monoclinic Br4CaInTl [Cm] | DD-RSH-CAM | computed band gap: 4.52 eV
tetragonal Bi2BrO4Y [P4/mmm] | rev-vdW-DF2 | computed band gap: 1.28 eV
rhombohedral silver aluminum sulfide [R-3m], (0001) in-plane biaxial strain of -1% | DD-RSH-CAM | computed band gap: 2.79 eV [lab value: unstrained AgAlS2 (I-42d): band gap = 3.13 eV (single crystal, room-temperature gap)]
rhombohedral Al2CuNi [R3m] | HSE06 hybrid DFT | computed band gap: 0.00 eV
monoclinic Hg2MnS2Se2Zn [Cm] | r2SCAN meta-GGA (remark: not the ground state) | computed band gap: 0.33 eV
cubic manganese aluminum [Pm-3m], (110) in-plane biaxial strain of -0.8% | optPBE-vdW | computed band gap: 0.00 eV
orthorhombic Ag2BaS4Sn [I222], -3.6% [010] uniaxial strain, lateral dimensions fixed | evGW@r2SCAN | computed band gap: 1.65 eV [lab value: unstrained Ag2BaS4Sn (orthorhombic, I222): band gap = 1.77 eV (single crystal)]
triclinic F5ScSr [P-1], lattice parameters set to SrAuF5 values | HSE06 hybrid DFT | computed band gap: 6.18 eV